Simulation summary

Within r2SCAN, CsCl-type CsH (space group Pm3̄m) is found to have a ρ of 4.01 g/cm3, an energy relative to competing phases of 15 meV per atom and a cohesive energy (E_coh) of 1.75 eV atom⁻¹. Experimentally, CsH (B1, Fm-3m) has a density of 3.4 g/cm³. Experimentally, CsH (Fm-3m) has a cohesive energy of 82 kcal/mol (atomization energy per formula unit).

SrAg₂Ge₂ (space group I4/mmm) was studied in PBE, where its theoretical band-gap energy equals 0.00 eV.

PrMg₂ (space group I4/mmm) was studied in r2SCAN, where its heat of formation equals -0.08 eV atom⁻¹.

Within PBEsol, Si: the Si(001) surface with 1 Al, 2 O and 1 H added, structure 67bb99 is found to have an energy relative to the starting structure of 0.23 eV.

Within PBEsol, LiRuGe (space group P4/nmm) is found to have a net magnetic moment μ of 0.00 Bohr magnetons per atom.

Within r2SCAN+rVV10, RhO₂H (space group R3̄m) is found to have a ρ of 6.22 g/cm3, an energy relative to competing phases of 65 meV per atom and a cohesive energy (E_coh) of 4.46 eV atom⁻¹.

PbSb2O6 (space group P-31m) was studied in r2SCAN+rVV10, where its atomic volume equals 14.5 Å³/atom. Experiment gives it a volume of 14.49 Å³/atom (diffraction).

wolframite InNbO₄ was studied in r2SCAN+rVV10, where its heat of formation equals -2.56 eV atom⁻¹.